Electron-phonon coupling, by material and method

A15 Nb3Sb. Calculations give 0.35 with r²SCAN, 0.33 with linear response in PBEsol, 0.3 with PBEsol + SOC and 0.316 with PBEsol. In the lab it is 0.3 (polycrystal, by McMillan's formula, McMillan equation).

Ga (Cmce). Calculations give 0.425 with PBEsol and 0.367 with r²SCAN. In the lab it is 0.42 (empirical value) and 0.4 (by McMillan's formula, from Tc and Debye temperature, mu* = 0.1).

Cu3Au-type La3In. Calculations give 1.9 with linear response in PBEsol. Experiment gives 1.13 (single crystal, by McMillan's formula, McMillan equation).

La2Ni2In (P4/mbm). Calculations give 0.71 with r²SCAN. Experiment gives 0.46 (single crystal, by McMillan's formula, McMillan equation).